First-principles data

BaLa2ThSe6 (Pmc21) | r2SCAN+rVV10 | magnetization M 0.00 μ_B/atom
tetragonal RbIn<sub>3</sub>S<sub>4</sub> (I422, No. 97) | r2SCAN+rVV10 | V/N 25.7 Å^3/atom
tetragonal Pt<sub>2</sub>CrO<sub>6</sub> (P4<sub>2</sub>/mnm, No. 136) | r2SCAN+U | crystallographic density D<sub>x</sub> 9.50 g/cc | energy relative to the most stable decomposition products -3 meV atom⁻¹ | N(E<sub>F</sub>) 0.37 per eV per atom
LiGdPdPb6 (R3m) | r²SCAN | maximum magnetic moment on an individual atom 7.19 μB | magnetization 0.00 T | abs(P(E<sub>F</sub>)) 0.0 % | energy change from FM to the most stable non-FM ordering -24 meV per magnetic atom
CuAu-ordered CuAlS<sub>2</sub> | DD-r2SCANH with spin-orbit coupling | computed VBM–CBM gap 3.20 eV [measured: CuAlS2 (I-42d): band gap = 3.5 eV (optical absorption and thermoreflectance)]
tetragonal CaRh<sub>2</sub>Si<sub>2</sub> (I4/mmm, No. 139) | r²SCAN | crystallographic density D<sub>x</sub> 6.04 g/cc | energy relative to the most stable decomposition products -119 meV atom⁻¹ | E<sub>coh</sub> per atom 5.51 eV/atom | N(E<sub>F</sub>) 0.28 per eV per atom
orthorhombic Ag<sub>2</sub>PdO<sub>2</sub> (Immm, No. 71) | r2SCAN+rVV10 | V/N 13.3 Å^3/atom [measured: volume = 13.56 Å³/atom (diffraction)]
monoclinic BaZr(BO<sub>3</sub>)<sub>2</sub> (P2<sub>1</sub>/m, No. 11) | r²SCAN | V/N 12.2 Å^3/atom [measured: BaZr(BO3)2 (R3c): volume = 13.07 Å³/atom (diffraction)]
Cs₂TiI₆ (cesium titanium(IV) iodide) (Fm-3m, cubic) | rev-vdW-DF2 | computed VBM–CBM gap 0.75 eV [measured: optical gap = 1.02 eV (powder, indirect optical onset)]
tetragonal BaCo<sub>4</sub>S<sub>4</sub> (I4/m, No. 87) | r²SCAN | formation energy -0.72 eV/atom
cubic Tl (Im-3m, No. 229) | r²SCAN | V/N 30.1 Å^3/atom [measured: volume = 29.25 Å³/atom (diffraction)]
rhombohedral CoGeO<sub>3</sub> (R-3, No. 148) | r²SCAN | V/N 9.8 Å^3/atom [measured: CoGeO3 (C2/c): volume = 11.11 Å³/atom (diffraction)]